First-principles data

Measurements on VC (Fm-3m) find a volume of 9.14 Å³/atom (diffraction).
Task: estimate the GGA-PBEsol result for rock-salt VC (Fm-3m).
Answer: volume 9 Å³ per atom

When VYO3 (Pnma) is measured, the volume is 11.14 Å³/atom (diffraction).
Task: estimate the PET-OMat-S (machine-learned potential) result for VYO3 (P6_3/mmc).
Answer: volume 13 Å³ per atom